Calculated properties

Calculations on manganese tungstate [I41md] with r2SCAN meta-GGA yield a volume of 11.5 Å³ per atom. In the lab, MnWO4 (P2/c) shows a volume of 11.58 Å³/atom (diffraction).

Calculations on ZrO$_{2}$ [#227] with DFT (PBE) yield an energy of formation of -3.19 eV per atom. As measured, ZrO2 (phase not stated) has a formation enthalpy of -1100.6 kJ/mol (298 K).

With HSE06 hybrid DFT, we obtain for scheelite-type BaWO4 [I41/a] an energy of formation of -2.69 eV per atom. Measurements on it find a formation enthalpy of -407 kcal/mol (298 K).

With r2SCAN meta-GGA, we obtain for CeSiO$_{4}$ [#141] a density of 5.06 g/cm³ and a cohesive energy of 6.68 eV/atom.

Calculations on Na$_{3}$(CO$_{3}$)F [#155] with r2SCAN meta-GGA yield a net moment of 0.00 μB per atom.

With DFT (PBE), we obtain for LiTlF$_{4}$ [#18] a net moment of 0.00 μB per atom.

With r2SCAN meta-GGA, we obtain for Y$_{2}$MgNi$_{3}$Sb$_{3}$ [#156] a volume of 20.4 Å³ per atom.

Calculations on Co3(SeO4)(OH)5 [Cm] with r2SCAN+U (remark: the magnetic order is undecided) yield a net moment of 0.33 μB per atom.

Calculations on LuRh$_{2}$B$_{2}$ [#70] with DFT (PBE) yield an energy of formation of -0.63 eV per atom.

With HSE06 hybrid DFT, we obtain for LiTlMgTe$_{2}$ [#131] a calculated least direct gap of 2.65 eV.

Calculations on La$_{2}$Ti$_{2}$Ge$_{2}$O$_{11}$ [#12] with r2SCAN meta-GGA yield a net moment of 0.00 μB per atom.

Calculations on GdTe$_{2}$ [#71] with r2SCAN meta-GGA yield an energy of formation of -1.37 eV per atom.

Calculations on inverse perovskite Eu$_{3}$SnO with r2SCAN+rVV10 yield a density of 7.98 g/cm³, an energy above competing phases of -86 meV/atom, a cohesive energy of 4.50 eV/atom and a states at Fermi level of 0.50 per eV per atom.

Calculations on Li5Mn3Sb4 [P-43m] with r2SCAN meta-GGA yield an energy of formation of -0.49 eV per atom.

With DFT (PBE), we obtain for NdCuZnP$_{2}$ [#10] a volume of 18.8 Å³ per atom.

Calculations on BaGdAu2Ge2 [P-3m1] with r2SCAN meta-GGA yield an energy of formation of -0.81 eV per atom.

Calculations on ScMnBi2 [Pnnm] with r2SCAN meta-GGA yield a net moment of 1.02 μB per atom.

With rev-vdW-DF2, we obtain for KBe$_{2}$AsSe [#107] a net moment of 0.00 μB per atom.

With r2SCAN+U, we obtain for NaBaVO4 [P-1] an energy of formation of -2.76 eV per atom.

With r2SCAN+rVV10, we obtain for CuHg2InTe4 [I-42m] an energy of formation of -0.25 eV per atom.

Calculations on TaV$_{2}$Si [#40] with r2SCAN meta-GGA yield a net moment of 0.21 μB per atom.

With HSE06 hybrid DFT, we obtain for Sb$_{2}$O$_{3}$ [#40] a calculated band gap of 4.11 eV. Experimentally, Sb2O3 (phase not stated) has a band gap of 4.2 eV.

With r2SCAN meta-GGA, we obtain for Sr3ZnRhO6 [R-3c] a density of 5.93 g/cm³, an energy above competing phases of -11 meV/atom, a cohesive energy of 4.94 eV/atom and a states at Fermi level of 0.42 per eV per atom.

Calculations on MoNiSi [#74] with r2SCAN meta-GGA yield a bulk modulus of 267 GPa.